DFT results

Task: estimate the r2SCAN result for Ba4Pt in P2/m, monoclinic.
Answer: near-Fermi-level density of states (DOS, window half-width ≈ 0.2 eV) 0.783 states/eV per atom, polycrystalline shear modulus in the Voigt-Reuss-Hill approximation 4.70 GPa, aggregate Young's modulus Y (VRH) 12.36 GPa, Poisson's ratio (Voigt–Reuss–Hill average) 0.313, isotropic aggregate V_P 1.960 km/s and shear sound speed (polycrystalline) 1.022 km/s

Task: estimate the vdW-DF-cx result for Mn3FeNi2 in P4/mmm, tetragonal (ε_biax = +3% in the (110) plane, all other strains zero) (remark: doubtful: the cells may be in different spin or electronic states, so their differences needn't come from the stated change).
Answer: near-Fermi-level density of states (DOS, window half-width ≈ 0.2 eV) 0.963 states/eV per atom, spin polarization near the Fermi level -22.64 % and highest spin magnetic moment among all atomic sites 3.474 μ_B

Q: What does HSE06 give for CdLaYAl in F-43m, cubic?
A: The near-Fermi-level density of states (DOS, window half-width ≈ 0.2 eV) is 0.546 states/eV per atom, the average Fermi velocity is 4.308 10⁵ m/s, the polycrystalline shear modulus in the Voigt-Reuss-Hill approximation is 34.31 GPa, the aggregate Young's modulus Y (VRH) is 85.57 GPa, the elastic stiffness coefficient c11 is 81.10 GPa and the elastic stiffness coefficient c12 is 44.02 GPa.

Q: What does LDA give for Ba2ZnSi in R3m, rhombohedral?
A: The near-Fermi-level density of states (DOS, window half-width ≈ 0.2 eV) is 0.697 states/eV per atom and the average Fermi velocity is 2.840 10⁵ m/s.

Q: What does r2SCAN give for SrCu2 in I41/amd?
A: The near-Fermi-level density of states (DOS, window half-width ≈ 0.2 eV) is 0.407 states/eV per atom, the directionally averaged bare plasma frequency is 4.397 eV, the free-carrier plasma energy in the ab plane is 3.847 eV, the bare c-axis plasma frequency ω_p,c is 5.328 eV, the direction-averaged ρλ is 17.19 10⁻¹⁶ Ω m² and the ρλ figure of merit for basal-plane transport is 23.61 10⁻¹⁶ Ω m².

Q: What does PBEsol give for VRuPtAu in Pmmm, orthorhombic (-3% (100) biaxial strain)?
A: The near-Fermi-level density of states (DOS, window half-width ≈ 0.2 eV) is 0.995 states/eV per atom, the average Fermi velocity is 2.770 10⁵ m/s, the spin polarization near the Fermi level is 49.94 %, the highest spin magnetic moment among all atomic sites is 0.884 μ_B, the total energy per atom referenced to zero strain is 32.37 meV atom⁻¹ and the average of the two in-plane principal stresses (tension taken as positive) is -12.73 GPa.

Task: estimate the AM05 result for MgGa2Al2 in I4/mmm, tetragonal.
Answer: near-Fermi-level density of states (DOS, window half-width ≈ 0.2 eV) 0.305 states/eV per atom

Task: estimate the HSE06 result for NbPt2 in Immm, orthorhombic (uniaxially strained by +3% along [010], zero transverse strain).
Answer: near-Fermi-level density of states (DOS, window half-width ≈ 0.2 eV) 0.432 states/eV per atom, average Fermi velocity 7.747 10⁵ m/s, total energy per atom referenced to zero strain 16.25 meV atom⁻¹ and axial stress under uniaxial loading (tensile positive) 10.92 GPa

Task: estimate the OFR2 result for Rh7Al in Fm-3m, cubic.
Answer: near-Fermi-level density of states (DOS, window half-width ≈ 0.2 eV) 0.960 states/eV per atom

Q: What does PBEsol give for ScAgCuSi in F-43m, cubic (at the lattice parameters of ScAgCuAl)?
A: The near-Fermi-level density of states (DOS, window half-width ≈ 0.2 eV) is 0.327 states/eV per atom, the average Fermi velocity is 7.318 10⁵ m/s, the directionally averaged bare plasma frequency is 5.449 eV and the direction-averaged ρλ is 12.68 10⁻¹⁶ Ω m².

Q: What does r2SCAN+rVV10 give for BaCuPF in P4/nmm, tetragonal (at the lattice parameters of BaMnPF)?
A: The near-Fermi-level density of states (DOS, window half-width ≈ 0.2 eV) is 0.366 states/eV per atom.

Q: What does r2SCAN+rVV10 give for Hf3C2 in R-3m, rhombohedral?
A: The near-Fermi-level density of states (DOS, window half-width ≈ 0.2 eV) is 0.468 states/eV per atom.

Q: What does PBEsol give for InGa3P2Sb2 in P3m1 (+3% biaxial strain in the (0001) plane, other dimensions held)?
A: The near-Fermi-level density of states (DOS, window half-width ≈ 0.2 eV) is 0.054 states/eV per atom, the total energy per atom referenced to zero strain is 19.78 meV atom⁻¹ and the average of the two in-plane principal stresses (tension taken as positive) is 3.847 GPa.

Task: estimate the r2SCAN+D3(BJ) result for rock-salt zirconium(III) nitride in Fm-3m, cubic (-3% (111) biaxial strain).
Answer: near-Fermi-level density of states (DOS, window half-width ≈ 0.2 eV) 0.301 states/eV per atom, average Fermi velocity 10.40 10⁵ m/s, directionally averaged bare plasma frequency 8.868 eV, free-carrier plasma energy in the ab plane 8.929 eV, bare c-axis plasma frequency ω_p,c 8.745 eV and direction-averaged ρλ 6.925 10⁻¹⁶ Ω m²
Experimentally, ZrN (Fm-3m) has a plasma energy of 7.66 eV (film, 295 K, Drude-Lorentz fit to published optical spectra), a plasma energy of 8.07 eV (at room temperature, by spectroscopic ellipsometry, on an epitaxial film) and a plasma energy of 7.35 eV (film, 295 K, Drude-Lorentz fit to published optical spectra).

Q: What does r2SCAN give for CaCu in R-3m?
A: The near-Fermi-level density of states (DOS, window half-width ≈ 0.2 eV) is 0.551 states/eV per atom, the bare c-axis plasma frequency ω_p,c is 4.766 eV, the direction-averaged ρλ is 13.89 10⁻¹⁶ Ω m², the ρλ figure of merit for basal-plane transport is 13.40 10⁻¹⁶ Ω m² and the c-axis resistivity–mean free path product is 14.97 10⁻¹⁶ Ω m².

Task: estimate the PBEsol result for alpha-zirconium monosilicide in Pnma, orthorhombic.
Answer: near-Fermi-level density of states (DOS, window half-width ≈ 0.2 eV) 0.257 states/eV per atom, polycrystalline shear modulus in the Voigt-Reuss-Hill approximation 99.64 GPa, aggregate Young's modulus Y (VRH) 245.3 GPa, relative energy E_rel (reference: Cmcm structure) 0.37 meV atom⁻¹, Poisson's ratio (Voigt–Reuss–Hill average) 0.231 and isotropic aggregate V_P 7.055 km/s

Task: estimate the r2SCAN result for LiAl3 in Cmmm, orthorhombic (at the lattice parameters of ZnAl3).
Answer: near-Fermi-level density of states (DOS, window half-width ≈ 0.2 eV) 0.367 states/eV per atom, average Fermi velocity 11.23 10⁵ m/s, directionally averaged bare plasma frequency 9.798 eV and direction-averaged ρλ 6.695 10⁻¹⁶ Ω m²

Q: What does HSE06 give for Ti2Se in P6_3/mmc, hexagonal (-3.6% (0001) biaxial strain)?
A: The near-Fermi-level density of states (DOS, window half-width ≈ 0.2 eV) is 0.356 states/eV per atom, the total energy per atom referenced to zero strain is 32.90 meV atom⁻¹ and the average of the two in-plane principal stresses (tension taken as positive) is -9.362 GPa.

Q: What does PBEsol give for Ta2HfB6 in P6/mmm?
A: The near-Fermi-level density of states (DOS, window half-width ≈ 0.2 eV) is 0.249 states/eV per atom, the polycrystalline shear modulus in the Voigt-Reuss-Hill approximation is 228.6 GPa, the aggregate Young's modulus Y (VRH) is 546.7 GPa, the elastic stiffness coefficient c11 is 621.5 GPa, the elastic stiffness coefficient c12 is 123.9 GPa and the elastic stiffness coefficient c13 is 186.2 GPa.

Q: What does BLYP give for Sc4C2SbAs in P-6m2, hexagonal?
A: The near-Fermi-level density of states (DOS, window half-width ≈ 0.2 eV) is 0.334 states/eV per atom.

Q: What does optB88-vdW give for Ti2PtPd in Cmmm, orthorhombic?
A: The near-Fermi-level density of states (DOS, window half-width ≈ 0.2 eV) is 1.128 states/eV per atom and the average Fermi velocity is 3.636 10⁵ m/s.

Task: estimate the LDA result for TiTaNbIr in F-43m, cubic (ε_biax = -1.5% in the (001) plane, all other strains zero).
Answer: near-Fermi-level density of states (DOS, window half-width ≈ 0.2 eV) 0.714 states/eV per atom and average Fermi velocity 3.809 10⁵ m/s

Task: estimate the r2SCAN result for InB2NSb2 in Cm (remark: doubtful).
Answer: near-Fermi-level density of states (DOS, window half-width ≈ 0.2 eV) 0.147 states/eV per atom

Q: What does OFR2 give for quaternary Heusler CrFeCoGa (remark: doubtful: the cells may be in different spin or electronic states, so their differences needn't come from the stated change)?
A: The near-Fermi-level density of states (DOS, window half-width ≈ 0.2 eV) is 0.927 states/eV per atom, the average Fermi velocity is 2.240 10⁵ m/s, the spin polarization near the Fermi level is -35.34 % and the highest spin magnetic moment among all atomic sites is 2.881 μ_B.